First-principles data

Within DFT-LDA, orthorhombic ZnSiN₂ (at 5 gigapascals) is found to have an electron band mass of 0.37 m_0.

Within PET-OMAD-S+D3(BJ) (machine-learned potential), zircon-type ZrSiO₄ ((100) biaxial strain, ε∥ = +3%, ε⊥ = 0) is found to have a strain-induced change in total energy of 32.23 meV per atom and a mean in-plane stress (negative in compression) of 14.82 GPa.

Experiment gives In0.25Ga0.75N (alloy, wurtzite, P63mc) a band gap of 2.71 eV (film, spectroscopic ellipsometry). InGa₃N₄ (indium gallium nitride) [Cm, no. 8] ((100) biaxial strain, ε∥ = +3%, ε⊥ = 0) was studied in DFT (PBE), where its calculated Eg^dir equals 0.540 eV.

Within PET-OMat-S (machine-learned potential), AlGa3P4 [P-43m] is found to have a mean atomic volume of 20.9 A^3/atom.

Within DFT (PBEsol), β-Si₃N₄ ((0001) biaxial strain, ε∥ = +2.25%, ε⊥ = 0) is found to have a mh* (harmonic average over directions) of 1.123 m_0.

Within AM05, TaW₂N₃ (tantalum tungsten nitride) [P-6m2, no. 187] is found to have a DOS within ~0.2 eV of EF of 0.417 states/eV per atom.

Within DFT (r2SCAN), CsNiVF₆ (cesium nickel vanadium fluoride) [Imma, no. 74] is found to have a net magnetization of 0.00 μ_B/atom.

Within rev-vdW-DF2, Ga₃B₃N₄P₂ [P3m1, no. 156] is found to have a DOS within ~0.4 eV of EF of 0.238 states/eV per atom.

As measured, MgF2 (P42/mnm) has a volume of 10.88 Å³/atom (diffraction). Within SevenNet-l3i5 (machine-learned potential), rutile MgF₂ [P4₂/mnm, no. 136] is found to have a mean atomic volume of 11.3 A^3/atom.

Within DFT (PBEsol), Pb₂Sn₄S₃Se₃ [P2/m, no. 10] ((001) biaxial strain, ε∥ = +1.6%, ε⊥ = 0) is found to have a strain-induced change in total energy of 4.907 meV per atom and a mean in-plane stress (negative in compression) of 1.907 GPa.

Within MACE-MPA-0 (machine-learned potential), FeNi2TeO6 [R3] is found to have a single-crystal elastic constant C44 of 54.18 GPa, a Hill-averaged Poisson ratio of 0.340, a longitudinal sound speed in the polycrystalline material of 6.753 km/s, a polycrystalline shear wave velocity of 3.325 km/s and a Debye characteristic temperature from elastic data of 497.7 K.

Within DFT (PBEsol), HfCrN2 [P3m1] (remark: not the ground state) is found to have a DOS within ~0.2 eV of EF of 0.587 states/eV per atom, a mean Fermi speed of 3.469 10⁵ m/s, a spin polarization near the Fermi level of -15.10 % and a maximum local spin moment of 1.950 Bohr magnetons.

Within DFT (PBEsol), SnSiO4 [Cmmm] (+4.5% shear strain between [010] and [100]) is found to have a calculated Eg of 2.11 eV.

Within SevenNet-l3i5+D3(BJ) (machine-learned potential), KNbCl₆ (potassium niobium chloride) [F-43m, no. 216] ((001) in-plane biaxial strain of +1.6%) is found to have a strain-induced change in total energy of 0.498 meV per atom and a mean in-plane stress (negative in compression) of 0.155 GPa.

In experiments on LiNiPO4 (olivine, Pnma), the ordered moment is 2.2 μB (for Ni). LiNiPO₄ [R-3, no. 148] was studied in DFT (PBEsol), where its maximum local spin moment equals 1.590 Bohr magnetons.

Within DFT-LDA, Ta₂NbN₃ (tantalum niobium nitride) [P-6, no. 174] ((10-10) in-plane biaxial strain of -2%) (remark: doubtful: the average over energy may be far from the value at the Fermi level itself, and can even change the other way) is found to have a DOS within ~0.2 eV of EF of 0.109 states/eV per atom.

Within PET-OMat-S (machine-learned potential), Ti₄VC₅ (titanium vanadium carbide) [R-3m, no. 166] is found to have a mean atomic volume of 9.9 A^3/atom.

Al₄AsP₃ [P-43m, no. 215] ((111) in-plane biaxial strain of +0.75%) was studied in PBE0, where its calculated Eg^dir equals 2.632 eV.

PF₅ [P6₃/mmc, no. 194] (shear strain of +4.5% between the [1-100] and [0001] directions) was studied in DFT-LDA, where its calculated Eg^dir equals 7.333 eV.

In experiments on unstrained WMoS4 (alloy, P63/mmc), the band gap is 1.4 eV (photoluminescence at ambient conditions). WMoS4 [P-6m2] (-1.5% biaxial strain in the (0001) plane) was studied in optB88-vdW, where its calculated Eg equals 0.84 eV.

Within MACE-MPA-0 (machine-learned potential), KYSn₂O₆ (potassium yttrium tin oxide) [Fm-3m, no. 225] is found to have a bulk elastic modulus of 150 GPa.

Within DFT (PBEsol), Li₂FeCoO₄ (lithium iron cobalt oxide) [P2/m, no. 10] is found to have a mass per unit volume of 4.781 g cm⁻³, an avg. NN distance rNN of 1.977 Å, a lattice constant a of 4.927 Å, a length of lattice vector b of 2.854 Å, a c of 5.040 Å and a lattice angle β of the conventional cell of 109.2 deg.

Within MS2, Ir₃MnN (iridium manganese nitride) [Pm-3m, no. 221] (with the lattice vectors of Ir₃CdN) is found to have a DOS within ~0.2 eV of EF of 0.896 states/eV per atom, a spin polarization near the Fermi level of -3.58 % and a maximum local spin moment of 4.205 Bohr magnetons.

Within DFT (PBE), the Y-Li-Mg-Sn compound Y₂Li₂MgSn [P-6m2, no. 187] is found to have a mass per unit volume of 3.791 g cm⁻³, an avg. NN distance rNN of 2.945 Å, a lattice constant a of 4.802 Å, a c of 7.343 Å and a mean distance between the Li site and its first-shell neighbors of 3.081 Å.

the Pd-Cd compound PdCd₃ [Pm-3m, no. 221] was studied in DFT (PBE), where its mass per unit volume equals 9.519 g cm⁻³.

Pb₆SeTe₅ [C2/m, no. 12] ((100) in-plane biaxial strain of +2.4%) was studied in DFT (PBE) (remark: doubtful), where its mh* (harmonic average over directions) equals 0.139 m_0.

Within hybrid DFT (HSE06), CdZnAsI [R3m, no. 160] is found to have a calculated Eg of 0.52 eV.

In₈P₃As₅ [R3m, no. 160] was studied in GFN1-xTB (tight binding), where its mean atomic volume equals 27.5 A^3/atom.

WMoS₂Se₂ [P3m1, no. 156] ((0001) in-plane biaxial strain of +1.5%) was studied in PBE+D3(BJ), where its strain-induced change in total energy equals 6.257 meV per atom and its mean in-plane stress (negative in compression) equals 3.669 GPa.

the Cu-Ag-Ga-Sn compound Cu₄Ag₂GaSn [Amm2, no. 38] ((010) in-plane biaxial strain of -2%) was studied in WC, where its DOS within ~0.2 eV of EF equals 0.265 states/eV per atom.

Within PBE+U, Al₂VO₅ (aluminum vanadium oxide) [I4₁/amd, no. 141] is found to have a maximum local spin moment of 1.000 Bohr magnetons.

TiNbN₂ (titanium niobium nitride) [I4₁/amd, no. 141] was studied in DFT (PBE), where its mean atomic volume equals 10.2 A^3/atom.